Calculated properties

At the rVV10 level, trigonal Pd3TeSe5 (P3m1, no. 156) (remark: without LO-TO splitting) shows a highest optical phonon frequency at Γ of 203 cm^-1.

At the SevenNet-l3i5+D3(BJ) (machine-learned potential) level, triclinic AsOF (P-1, no. 2) (pressure: 2 GPa) (remark: without LO-TO splitting) shows a highest optical phonon frequency at Γ of 689 cm^-1.

At the HSE06 level, cubic LiCa4P3N6 (Im-3m, no. 229) (remark: without LO-TO splitting) shows a highest optical phonon frequency at Γ of 1238 cm^-1.

At the r²SCAN level, hexagonal HfCuSn (P63mc, no. 186) (+2% [1-100] uniaxial strain, lateral dimensions fixed) (remark: without LO-TO splitting) shows a highest optical phonon frequency at Γ of 200 cm^-1.

At the r²SCAN level, AgBiSTe (R3m) (remark: without LO-TO splitting) shows a highest optical phonon frequency at Γ of 183 cm^-1.

At the HSE03 level, hexagonal MgTi5 (P-6m2, no. 187) (remark: without LO-TO splitting) shows a highest optical phonon frequency at Γ of 282 cm^-1.

According to r²SCAN, CdLuAlSe3Te (P1) (remark: without LO-TO splitting) has a highest optical phonon frequency at Γ of 359 cm^-1.

At the r²SCAN level, tetragonal MnAl2 (P4/mmm, no. 123) (remark: without LO-TO splitting) shows a highest optical phonon frequency at Γ of 376 cm^-1.

According to MACE-MPA-0 (machine-learned potential), Hf2Au3Cu (P4mm) (remark: without LO-TO splitting) has a highest optical phonon frequency at Γ of 176 cm^-1.

According to PET-MAD-S 1.6 (machine-learned potential), orthorhombic NiSi (Pmmn, no. 59) (at the lattice parameters of NiAl) (remark: without LO-TO splitting) has a highest optical phonon frequency at Γ of 303 cm^-1. Experimentally, NiSi (Pnma) has a highest zone-centre phonon of 398 cm⁻¹ (film, Raman scattering at room temperature).

According to r²SCAN, AsP3 (R3) (remark: without LO-TO splitting) has a highest optical phonon frequency at Γ of 410 cm^-1.

At the PET-OMat-S (machine-learned potential) level, orthorhombic NbCuNi6 (Cmmm, no. 65) (pressure: 8 GPa) (remark: without LO-TO splitting) shows a highest optical phonon frequency at Γ of 295 cm^-1.

According to MACE-MPA-0 (machine-learned potential), tetragonal TiAg2Au (I4/mmm, no. 139) (remark: without LO-TO splitting) has a highest optical phonon frequency at Γ of 199 cm^-1.

According to rVV10, monoclinic BiTeI (C2/m, no. 12) (remark: without LO-TO splitting) has a highest optical phonon frequency at Γ of 139 cm^-1. In the lab, BiTeI (trigonal layered ambient-pressure phase, P3m1) shows a highest zone-centre phonon of 150 cm⁻¹ (single crystal, polarised Raman spectroscopy).

According to r²SCAN+D3(BJ), trigonal IrTeCl (P3m1, no. 156) (remark: without LO-TO splitting) has a highest optical phonon frequency at Γ of 240 cm^-1.

At the SevenNet-0 (machine-learned potential) level, tetragonal Ta3Pd2 (I4/mmm, no. 139) (-1% (001) biaxial strain) (remark: without LO-TO splitting) shows a highest optical phonon frequency at Γ of 179 cm^-1.

At the HSE06 level, tetragonal Mg3SnSe4 (P4/mmm, no. 123) (remark: without LO-TO splitting) shows a highest optical phonon frequency at Γ of 260 cm^-1.

According to vdW-DF3-opt2, rocksalt InSe (Fm-3m, no. 225) (+0.75% (001) biaxial strain) (remark: doubtful: the k-mesh, or the interpolation on it, may be too coarse; without LO-TO splitting) has a highest optical phonon frequency at Γ of 103 cm^-1. As measured, unstrained InSe (gamma (layered), R3m) has a highest zone-centre phonon of 227 cm⁻¹ (Raman).

At the HSE06 level, orthorhombic Zr4CN (Cmmm, no. 65) (remark: without LO-TO splitting) shows a highest optical phonon frequency at Γ of 614 cm^-1.

According to PET-MAD-S 1.6+D3(BJ) (machine-learned potential), Ga2Al4P3Sb3 (P-4m2) (remark: without LO-TO splitting) has a highest optical phonon frequency at Γ of 417 cm^-1.

At the HSE06 level, tetragonal LaYP2 (P4/mmm, no. 123) (remark: without LO-TO splitting) shows a highest optical phonon frequency at Γ of 275 cm^-1.

At the MACE-MPA-0 (machine-learned potential) level, Co3Zn (P4/mmm) (remark: without LO-TO splitting) shows a highest optical phonon frequency at Γ of 245 cm^-1.

According to r²SCAN, Li2YO6I (R-3) (at 8 GPa) (remark: without LO-TO splitting) has a highest optical phonon frequency at Γ of 800 cm^-1.

At the HSE06+D3(BJ) level, orthorhombic SeO2 (Aea2, no. 41) (remark: without LO-TO splitting) shows a highest optical phonon frequency at Γ of 975 cm^-1.

According to B3LYP, rhombohedral RbFeF6 (R-3m, no. 166) (remark: without LO-TO splitting) has a highest optical phonon frequency at Γ of 667 cm^-1.

At the r²SCAN level, tetragonal Rh2ZnIn (P4/mmm, no. 123) (-1% (110) biaxial strain) (remark: without LO-TO splitting) shows a highest optical phonon frequency at Γ of 218 cm^-1.

At the GGA-PBEsol level, cubic RbLiHgTe (F-43m, no. 216) (remark: without LO-TO splitting) shows a highest optical phonon frequency at Γ of 122 cm^-1.

According to r²SCAN, orthorhombic Pb2MgSSe2 (Imm2, no. 44) (+0.75% uniaxial deformation along [100]) (remark: without LO-TO splitting) has a highest optical phonon frequency at Γ of 213 cm^-1.

According to HSE06+D3(BJ), rhombohedral HfSnPtSe6 (R3, no. 146) (-1.2% (0001) biaxial strain) (remark: without LO-TO splitting) has a highest optical phonon frequency at Γ of 247 cm^-1.

At the LDA level, monoclinic Rb2KTlBr4 (P2/m, no. 10) (remark: without LO-TO splitting) shows a highest optical phonon frequency at Γ of 132 cm^-1.

At the GGA-PBEsol level, trigonal BaScAu2Ga2 (P-3m1, no. 164) (remark: without LO-TO splitting) shows a highest optical phonon frequency at Γ of 216 cm^-1.

At the r²SCAN+D3(BJ) level, monoclinic NbCdCl4 (C2/m, no. 12) (remark: without LO-TO splitting) shows a highest optical phonon frequency at Γ of 340 cm^-1.